Calculated properties

formula & symmetry & case & theory & remark & result & expt. \\
\hline
Hf$_{3}$CN$_{2}$ & No. 139 & - & GGA-PBEsol & - & B$_{0}$ 271 GPa & - \\
KHgBiBr$_{3}$Cl$_{3}$ & No. 1 & - & r2SCAN+D4 & - & average high-frequency dielectric constant 3.378; static refractive index n(0) averaged over directions 1.838 & - \\
MgHg3SSe2Te & Cm & -2.4% biaxial strain in the (100) plane & GGA-PBEsol & without LO-TO splitting & highest Γ-point phonon frequency 347 cm^-1 & - \\
diindium pentatelluride(I) & - & - & rVV10 & - & mean atomic volume 36.0 A^3/atom & In2Te5 (C2/c): volume 35.19 Å³/atom (diffraction) \\
cadmium diarsenide & No. 98 & - & LDA & - & mean atomic volume 23.7 A^3/atom & - \\
Hf$_{3}$ZnAl$_{3}$Si$_{2}$ & No. 189 & - & GGA-PBEsol & - & B$_{0}$ 134 GPa & - \\
BaCa & P-3m1 & - & r2SCAN-L & - & mean density of states in a window of roughly ±0.2 eV centred on E$_{F}$ 1.581 states/eV per atom & - \\
W$_{3}$Mo$_{3}$SnGe & No. 146 & - & GGA-PBEsol & - & C$_{33}$ 390.6 GPa; C$_{44}$ 137.7 GPa; isotropic Poisson ratio (VRH) 0.296; v$_{L}$ (polycrystal) 5.532 km s⁻¹; polycrystalline shear wave velocity 2.975 km s⁻¹; θ$_{D}$^el 395.2 K & - \\
Cd$_{3}$Hg$_{2}$S$_{5}$ & No. 160 & -2% uniaxial strain along [0001] & GGA-PBEsol & - & mean atomic volume 24.8 A^3/atom & - \\
cadmium hafnate & No. 148 & - & r²SCAN & without LO-TO splitting & highest Γ-point phonon frequency 655 cm^-1 & - \\
Sr$_{4}$AsSbBr$_{2}$ & No. 10 & - & r²SCAN & - & average high-frequency dielectric constant 5.354; static refractive index n(0) averaged over directions 2.314 & - \\
Zr2TiHfO8 & C222 & - & r²SCAN & doubtful: two programs disagree under PBEsol & Tr(κ$_{L}$)/3 at 300 K 6.574 W m⁻¹ K⁻¹; κ$_{l}$,avg (300 K, no isotope scattering) 6.596 W m⁻¹ K⁻¹ & - \\